Simulation summary

HSE run on MgIrNiGa (F-43m) finished: DOS within ~0.2 eV of EF = 0.324 states/eV per atom, mean Fermi speed = 7.482 10⁵ m/s
AM05 run on Ni2Cd (Pnma) finished: DOS within ~0.4 eV of EF = 1.359 states/eV per atom, spin polarization P close to the Fermi level = -12.45 %, maximum local spin moment = 0.107 μ_B
HSE06+D3 run on C7H3F2As (P2_1/m) finished: smallest first-neighbour distance of arsenic = 1.654 angstrom, maximum distance from As to its first-shell neighbors = 1.654 angstrom
PBEsol+DMFT run on GaCu3Ti2 (Cmmm) finished: long-time d-shell moment in the paramagnet (maximum over sites) = 0.457 μ_B, largest instantaneous d-shell magnetic moment = 1.709 μ_B, mass enhancement m*/m = 1.317
GGA-PBEsol run on Al4Co5Fe (P4/mmm), under an applied pressure of 15 GPa finished: mean atomic volume = 10.5 Å3/atom
GGA-PBEsol run on Mg7CuO8 (R-3m), at 15 GPa finished: DOS within ~0.4 eV of EF = 0.164 states/eV per atom, spin polarization P close to the Fermi level = -93.51 %, maximum local spin moment = 0.617 μ_B
r²SCAN+rVV10 run on PtNi2Te3Se3 (R3) finished: mean atomic volume = 21.1 Å3/atom
GGA-PBEsol run on Sc4SeTe2 (R-3m), (11-20)-plane biaxial strain: +1% finished: cell parameter a = 3.844 angstrom, cell length c = 39.40 angstrom, ρ = 5.123 g/cm^3, average nearest-neighbor distance = 2.816 angstrom, smallest first-neighbour distance of selenium = 2.683 angstrom, maximum distance from Se to its first-shell neighbors = 2.699 angstrom
GFN1-xTB (tight binding) run on Ga4AlAsP4 (Imm2) finished: mean atomic volume = 22.5 Å3/atom
r²SCAN run on Ti2Co4AgIr (P4/mmm) finished: ρ = 10.46 g/cm^3, average nearest-neighbor distance = 2.577 angstrom, cell parameter a = 3.754 angstrom, cell length c = 7.116 angstrom, average nearest-neighbor distance at the 12-coordinate Ag site = 2.621 angstrom
r²SCAN run on TiBaAs2O8 (C2/m) finished: mean atomic volume = 14.8 Å3/atom
r²SCAN+D3(BJ) run on ZnMgO2 (P3m1) (remark: doubtful: it includes the strain energy of another functional's geometry) finished: relative total energy (Cm phase taken as zero) = -0.710 meV atom⁻¹
GGA-PBEsol run on Co6VGe6 (P6/mmm) finished: E_form = -0.27 eV/atom
SevenNet-0 (machine-learned potential) run on CdZn3Si4As6Sb2 (P1) finished: mean atomic volume = 24.3 Å3/atom
r²SCAN run on FeCoPt5 (R3m), +0.5% uniaxial strain along [0001] finished: magnetic moment per atom = 0.97 μB per atom
GGA-PBEsol run on GdSbO4 (I4_1/a) finished: lowest zone-center optical phonon frequency (negative if imaginary) = 78.27 cm-1
PET-OMat-S (machine-learned potential) run on PdCs2IClBr2 (Pm) finished: mean atomic volume = 45.2 Å3/atom
GGA-PBEsol run on FeMoV6 (P4/mmm), (001)-plane biaxial strain: +1.6% finished: mean atomic volume = 13.0 Å3/atom
GGA-PBEsol run on Cu3BaO4 (Cmmm), -1.5% [100] uniaxial strain finished: mean atomic volume = 14.7 Å3/atom; vs measured: unstrained Cu3BaO4 (Cmmm): volume = 14.80 Å³/atom (diffraction)
PET-MAD-S 1.6 (machine-learned potential) run on ZnCd5S2Te4 (P3m1) finished: mean atomic volume = 30.6 Å3/atom
SevenNet-l3i5 (machine-learned potential) run on CaAgZnSi2 (F222), I-4m2 order finished: mean atomic volume = 18.6 Å3/atom
rSCAN run on Au3Mn2 (I4/mmm), (001)-plane biaxial strain: +3%, cell clamped out of plane finished: magnetic moment per atom = 1.74 μB per atom
PET-OMat-S (machine-learned potential) run on CuAg4Co3 (P2/m) finished: B0 = 116 GPa
AM05 run on HfVN2 (Pmmn) (remark: not the ground state; doubtful) finished: DOS within ~0.2 eV of EF = 0.617 states/eV per atom
PBEsol+SOC run on Nb2CoAl3 (Cmmm) finished: DOS within ~0.2 eV of EF = 0.699 states/eV per atom, maximum local spin moment = 0.711 μ_B, magnitude of the largest atomic orbital magnetic moment = 0.058 μ_B
SCAN run on HfPbSe3 (Amm2) finished: E_form = -0.90 eV/atom
HSE12 run on VCu (Pm-3m), on the lattice of VRu finished: second-order elastic constant C44 = 82.69 GPa, Poisson's ratio (Voigt–Reuss–Hill average) = 0.374
GGA-PBEsol run on Ni2Co2Hf3Si5 (Pmm2), under an applied pressure of 8 GPa finished: mean atomic volume = 14.4 Å3/atom
r²SCAN run on TaNbNi (P4/nmm), on the lattice of TaNbPd finished: reflectance at 589 nm = 57.59 %, n(589 nm) = 3.406, k (589 nm) = 3.565, n(193 nm) = 1.035, k (193 nm) = 2.514
r²SCAN+SOC run on FeO (I4/mmm), on the lattice of FeN finished: DOS within ~0.4 eV of EF = 1.097 states/eV per atom, maximum local spin moment = 3.551 μ_B, magnitude of the largest atomic orbital magnetic moment = 0.073 μ_B; vs measured: FeO (Fm-3m): ordered moment = 4.03 μB (for Fe, for the composition Fe₀.₉₉O, at 8 K, by neutron diffraction, on a powder)
MACE-MPA-0+D3(BJ) (machine-learned potential) run on Ba2Cs2STe2 (C2/m) (remark: without LO-TO splitting) finished: ω_max(Γ) = 225 cm-1
HSE run on chalcopyrite AlAgSe2 (I-42d), +1.6% [110] uniaxial strain finished: mean transverse strain ε_trans = -0.534 %